Calculated properties

Task: estimate the DD-r²SCANH result for SnGeSeTe (R3m).
Answer: computed band-gap energy 0.65 eV

Q: What does HSE06 give for gallium indium nitride (GaIn3N4) (R-3m)?
A: The computed band-gap energy is 1.31 eV.

Task: estimate the r2SCAN result for RbNaCdSe2 (I-4m2).
Answer: computed band-gap energy 1.64 eV

Q: What does LDA give for CuAgZnSnS4 (I-4)?
A: The computed band-gap energy is 0.00 eV.
Measurements on CuAgZnSnS4 (I-4) find a band gap of 1.57 eV (film, reflectance).

Q: What does DD-RSH-CAM give for 1T-HfS2 (P-3m1)?
A: The computed band-gap energy is 1.85 eV.
In the lab, it shows a band gap of 1.9 eV.

Task: estimate the HISS+SOC result for D022 TaAl3 (I4/mmm) (+2% biaxial strain in the (001) plane, other dimensions held).
Answer: computed band-gap energy 0.00 eV
Experimentally, unstrained TaAl3 (I4/mmm) has a band gap of 0 eV (metallic, no gap).

Q: What does LDA give for Cu2MgGeSe4 (I-42m) (remark: doubtful: the gap is so narrow that the bands may be crossed or inverted)?
A: The computed band-gap energy is 0.03 eV.

Task: estimate the r²SCAN+D3(BJ) result for Al4PSb3 (I-42m) (at the lattice parameters of Al4AsSb3).
Answer: computed band-gap energy 1.41 eV

Task: estimate the HSE12 result for yttrium zinc silicide (Y2ZnSi) (Amm2).
Answer: computed band-gap energy 0.00 eV

Q: What does PBEsol give for orthorhombic perovskite magnesium titanate (Pnma)?
A: The computed band-gap energy is 2.47 eV.
Experimentally, MgTiO3 (R-3) has a band gap of 3.7 eV (298 K).

Task: estimate the HISS result for In2Al5As6P (R3m).
Answer: computed band-gap energy 1.92 eV

Task: estimate the HSE06 result for Rb3K3OTe2 (Fmm2).
Answer: computed band-gap energy 2.08 eV